Simulation summary

orthorhombic Ba2SiO4 [Pnma] was studied in hybrid DFT (HSE06), where its calculated direct gap Eg^dir equals 6.42 eV, its calculated density equals 5.43 g/cm^3 and its energy above the convex hull of competing phases equals -67 meV per atom. Measurements on Ba2SiO4 (Pnma) find a density of 5.48 g/cm³ (Eu2+-activated phosphor).
Mg3As2O8 [Cmce] was studied in hybrid DFT (HSE06), where its calculated direct gap Eg^dir equals 5.29 eV, its calculated density equals 4.17 g/cm^3 and its energy above the convex hull of competing phases equals 25 meV per atom.
NbMnO5 [P4/n] was studied in hybrid DFT (HSE06), where its calculated direct gap Eg^dir equals 2.73 eV and its calculated band gap with SOC equals 2.71 eV.
Within hybrid DFT (HSE06), Mo3La2O12 [C2/c] is found to have a calculated direct gap Eg^dir of 5.10 eV and a calculated band gap with SOC of 5.09 eV. As measured, it has a band gap of 3.6 eV (crystalline Mo3La2O12 with isolated MoO4 tetrahedra, powder, diffuse reflectance).
NbGdO4 [I41/amd] was studied in hybrid DFT (HSE06), where its calculated direct gap Eg^dir equals 5.73 eV. Experiment gives NbGdO4 (monoclinic fergusonite, C2/c) a band gap of 4.93 eV (powder, UV-vis diffuse reflectance).
anatase-type ZrO2 was studied in DFT-PBEsol, where its calculated direct gap Eg^dir equals 4.12 eV. In the lab, ZrO2 (monoclinic, P21/c) shows a smallest direct gap of 5.3 eV (electron energy loss spectroscopy).
LaInBiN [R3m] was studied in hybrid DFT (HSE06), where its calculated direct gap Eg^dir equals 0.92 eV, its calculated band gap with SOC equals 0.36 eV, its calculated density equals 7.62 g/cm^3 and its energy above the convex hull of competing phases equals 45 meV per atom.
Within hybrid DFT (HSE06), GaCdLiS3 [Cc] is found to have a calculated direct gap Eg^dir of 3.50 eV.
Within hybrid DFT (HSE06), pyrochlore Hf2Y2O7 [Fd-3m] is found to have a calculated direct gap Eg^dir of 4.80 eV.
SnHfS3 [Pnma] was studied in hybrid DFT (HSE06), where its calculated direct gap Eg^dir equals 1.38 eV and its calculated band gap with SOC equals 1.30 eV.
Within hybrid DFT (HSE06), FeMgTbBaO5 [P4mm] (remark: 4f levels left out) is found to have a calculated direct gap Eg^dir of 3.81 eV.
Within hybrid DFT (HSE06), ordered Ga0.5Al0.5Sb [R3m] is found to have a calculated direct gap Eg^dir of 0.99 eV and a calculated band gap with SOC of 0.76 eV.
RuSc2NiTe2 [I-42d] was studied in hybrid DFT (HSE06), where its calculated direct gap Eg^dir equals 1.04 eV and its calculated band gap with SOC equals 0.67 eV.
Within hybrid DFT (HSE06), WMoO6 [R3] is found to have a calculated direct gap Eg^dir of 3.59 eV.
wollastonite (CaSiO3) [P-1] was studied in hybrid DFT (HSE06), where its calculated direct gap Eg^dir equals 6.83 eV.
SeO2 [P42/mbc] was studied in hybrid DFT (HSE06), where its calculated direct gap Eg^dir equals 5.43 eV.
AlZnPS [Pna21] was studied in hybrid DFT (HSE06), where its calculated direct gap Eg^dir equals 3.57 eV.
K3Nb3O6(BO3)2 [Pmc21] was studied in hybrid DFT (HSE06), where its calculated direct gap Eg^dir equals 3.95 eV.
Within hybrid DFT (HSE06), SrCdHf2O6 [R-3] is found to have a calculated direct gap Eg^dir of 5.17 eV.
Within hybrid DFT (HSE06), Ba3Al4O9 [P6322] is found to have a calculated direct gap Eg^dir of 5.11 eV, a calculated density of 4.16 g/cm^3 and an energy above the convex hull of competing phases of 20 meV per atom.
AgRuS2O8 [C2/m] was studied in hybrid DFT (HSE06), where its calculated direct gap Eg^dir equals 2.39 eV.
Within hybrid DFT (HSE06), Mg4Cd3Se2S5 [I-4m2] is found to have a calculated direct gap Eg^dir of 2.36 eV and a calculated band gap with SOC of 2.25 eV.
Ba2NaIO6 [Fm-3m] was studied in hybrid DFT (HSE06), where its calculated direct gap Eg^dir equals 4.52 eV and its calculated band gap with SOC equals 4.52 eV.
Within hybrid DFT (HSE06), TcB3O8 [P21] is found to have a calculated direct gap Eg^dir of 3.88 eV.